Calculated properties

tungsten diselenide (WSe2) (P6_3/mmc, No. 194), lattice fixed to that of WS2 by optB88-vdW (remark: without LO-TO splitting) → highest Γ-point phonon frequency 319 cm⁻¹; vs experiment: unstrained WSe2 (P63/mmc): highest zone-centre phonon = 310 cm⁻¹ (resonant Raman scattering)
Ir2PtNiSi4 (Pm), +4.5% uniaxial strain along [001], other dimensions held by PBE → mean NN distance 2.424 Å, minimum distance from Pt to its nearest neighbors 2.449 Å, largest Pt–ligand distance in the first coordination shell 3.105 Å
Zn4HfGeSi2N8 (P1, No. 1) by PW91 (remark: doubtful) → hole effective mass (harmonic mean over directions) 1.805 m_0
TiMoCo2Si2 (Pmc21) by PBEsol → average volume per atom 12 Å^3/atom
Zr3GeO8 (P-43m, No. 215) by rigid-ion Morse (force field) → wavenumber of the lowest-lying optical phonon at the Brillouin zone centre (negative if imaginary) -61.89 cm⁻¹
Pt6PbSb (P4/mmm, No. 123), ε_[110] = -1.5%, uniaxial by PBE → lattice constant a 4.099 Å, lattice constant c 8.219 Å, ρ 18.04 g/cm³, mean NN distance 2.863 Å, minimum distance from Pt to its nearest neighbors 2.861 Å, largest Pt–ligand distance in the first coordination shell 2.944 Å
SnMgGe2N4 (Cm, No. 8) by PBEsol → lattice constant a 8.930 Å, unit-cell parameter b 5.575 Å, lattice constant c 5.118 Å, ρ 5.364 g/cm³, mean NN distance 1.909 Å, conventional-cell β 123.2 deg
PZO (PbZrO3) (P4mm, No. 99) by rev-vdW-DF2 → calculated energy band gap 2.2 eV